Cs2HgF4 (I4/mmm): calculated and measured properties

Lattice constant c
- expt.: 14.518 Å (single crystal, single-crystal diffraction)
- calculated, GGA-PBEsol: 14.3 Å
- calculated, HSE: 14.57 Å
- calculated, DFT-LDA: 14.03 Å

Lattice constant a
- expt.: 4.625 Å (single crystal, single-crystal diffraction)
- calculated, DFT-LDA: 4.537 Å
- calculated, HSE: 4.688 Å
- calculated, GGA-PBEsol: 4.647 Å